DFT results

Ga₃Ir₃TiHf₂Mg₃ in Imm2 (+1.2% (001) biaxial strain) was studied in r²SCAN, where its lattice constant a equals 4.518 Å, its lattice parameter b equals 13.54 Å, its lattice constant c equals 6.223 Å, its crystal density equals 11.02 g/cm3, its mean NN distance equals 2.693 Å and its minimum first-shell coordination distance d_min of Mg equals 2.642 Å. Lu₂N in P3̄m1 (lattice fixed to that of Y₂N) was studied in GGA-PBEsol, where its average DOS within approximately ±0.2 eV of the Fermi level equals 0.952 states/eV per atom, its average electron speed at the Fermi level equals 2.940 10⁵ m/s, its polarization-averaged intraband plasma energy equals 3.507 eV, its ab-plane unscreened plasma frequency equals 3.761 eV, its free-carrier plasma energy in the c direction equals 2.934 eV and its direction-averaged ρλ equals 13.87 10⁻¹⁶ Ω m². Within SOGGA11, GaIn₃As₃Sb in Pm (+0.75% strain applied along the [001] axis) (remark: without LO-TO splitting) is found to have a highest-frequency Γ mode without LO–TO splitting of 241 cm⁻¹. ZnCd₂MgTe₄ in Cm was studied in GGA-PBEsol, where its cell volume per atom equals 32 A^3/atom. Within LDA, Co₂Ge₂Si in P3̄m1 is found to have a formation energy from the elements of -0.2 eV atom⁻¹. Within r2SCAN+SOC, SnIrRuMg in Imm2 is found to have a cell volume per atom of 16 A^3/atom. TaLaSr₂O₆ in R3̄ (lattice fixed to that of Ca₂LaTaO₆) was studied in SevenNet-0 (machine-learned potential), where its lowest optical phonon frequency at Γ (imaginary shown as negative) equals 17.72 cm⁻¹. AlIn₄As₂Sb₃ in Cm was studied in GGA-PBEsol, where its Hill shear modulus equals 24.11 GPa, its Young's modulus (Voigt–Reuss–Hill average) equals 62.18 GPa, its highest zone-center phonon frequency of the computed cell equals 302.3 cm⁻¹, its Hill-averaged Poisson ratio equals 0.289, its Vickers hardness (empirical model) equals 3.641 GPa and its aggregate compressional wave velocity VP equals 3.875 km s⁻¹. cubic cesium hexabromohafnate was studied in HSE06, where its lowest optical phonon frequency at Γ (imaginary shown as negative) equals 22.50 cm⁻¹. LiCaSb in I4/mmm was studied in GGA-PBEsol, where its lowest optical phonon frequency at Γ (imaginary shown as negative) equals 64.50 cm⁻¹. Hg₂CdMgS₄ in Pm was studied in GGA-PBEsol, where its cell volume per atom equals 24 A^3/atom. Within GGA-PBEsol, Al₂NiTi in Cmcm is found to have a formation energy from the elements of -0.5 eV atom⁻¹. Nb₂TiC₂ in R3̄m was studied in HSE06, where its calculated band gap equals 0.0 eV. Ga₃PtPd₂Zr₃Li₃ in Imm2 was studied in optB88-vdW (remark: doubtful), where its effective mass of electrons equals 1.37 m0. Within HSE12s, Co₂WMo₅ in P4̄m2 is found to have an average DOS within approximately ±0.4 eV of the Fermi level of 0.505 states/eV per atom, a spin polarization near the Fermi level of 4.30 % and a largest atomic spin magnetic moment of 2.619 μB. Within MACE-MPA-0 (machine-learned potential), Al₆AgCuNb₄ in C2/m (remark: without LO-TO splitting) is found to have a highest-frequency Γ mode without LO–TO splitting of 304 cm⁻¹. Zr₃MgN in Pm3̄m was studied in HSE06, where its lowest optical phonon frequency at Γ (imaginary shown as negative) equals 161.6 cm⁻¹. Within PET-OMat-S (machine-learned potential), RuFe₂YLa₂Si₆ in C2/m is found to have a formation energy from the elements of -0.7 eV atom⁻¹. zirconium nickel stannide in P6₃mc was studied in GGA-PBEsol, where its bulk modulus B equals 128 GPa. Within PET-OMAD-S+D3(BJ) (machine-learned potential), SnSi₃Ge₂N₈ in Pm is found to have a cell volume per atom of 12 A^3/atom. Within rVV10, orthorhombic silicon(IV) sulfide (-3% strain applied along the [100] axis) (remark: without LO-TO splitting) is found to have a highest-frequency Γ mode without LO–TO splitting of 590 cm⁻¹. Measurements on unstrained SiS2 (bulk chain structure of edge-sharing tetrahedra, Ibam) find a highest zone-centre phonon of 630 cm⁻¹ (Raman). Within GLLB-SC, CaBaTe₂ in P4/mmm is found to have a calculated band gap of 3.2 eV. 1T-hafnium(IV) sulfide in P3̄m1 (+3% strain applied along the [11̄00] axis) was studied in LDA, where its cell volume per atom equals 21 A^3/atom. WZ aluminium arsenide was studied in GGA-PBEsol, where its mean κ_lat (T = 300 K) equals 61.40 W/(m·K), its lattice thermal conductivity perpendicular to the c axis at 300 K equals 60.77 W/(m·K), its lattice thermal conductivity κL along c at 300 K equals 62.65 W/(m·K) and its isotopically pure lattice thermal conductivity κ_pure at 300 K, averaged over x, y and z equals 61.40 W/(m·K). Experimentally, AlAs (F-43m) has a thermal conductivity of 91 W/(m K) (300 K, handbook value). Experimentally, AlAs (zincblende, F-43m) has a thermal conductivity of 0.8 W/(cm K) and a thermal conductivity of 91 W/(m K) (298 K).